formula & space group & system & method & volume per atom [Å³ per atom] & experiment \\
\hline
LiSbS2 & #141 & - & DFT (PBEsol) & 20 & - \\
Li4NbCo3O8 & #166 & - & MACE-MPA-0 (machine-learned potential) & 10 & - \\
ordered Ge0.5Si0.5O2 & #9 & - & PBE+U & 18 & - \\
TiTa5Ir6 & P2/m & at 12 GPa & DFT (PBE) & 15 & - \\
ordered Cd0.25Zn0.75O & #6 & - & DFT (PBE) & 13 & - \\
Mo2N & I41/amd & +1% biaxial strain in the (110) plane & DFT (PBE) & 12 & unstrained Mo2N (I41/amd): volume = 11.76 Å³/atom (diffraction) \\
Cu2ScGaO4 & P-3m1 & - & DFT (PBE) & 12 & - \\
Li2SnWO6 & #83 & - & DFT (PBEsol) & 11 & - \\
Hf2Zr3TaN6 & #156 & - & PET-OMAD-S (machine-learned potential) & 11 & - \\
Mn2TeSe & P-6m2 & at 3 GPa & CHGNet 0.3.0 (machine-learned potential) & 28 & - \\
Li3Cr3SiO8 & #3 & - & PBE+U & 9 & - \\
PdNi6Cu2Sn3 & #164 & at 4.5 gigapascals & r2SCAN meta-GGA & 13 & - \\
MgCo3Ni3Sn6 & #35 & (001)-plane biaxial strain: -0.8% & PET-OMat-S (machine-learned potential) & 16 & - \\
TaWMoAsP2 & #8 & - & MACE-MPA-0 (machine-learned potential) & 15 & - \\
Sb2TaReO8 & #82 & - & SevenNet-l3i5 (machine-learned potential) & 13 & - \\
NaAgClBr & #160 & - & DFT (PBEsol) & 23 & - \\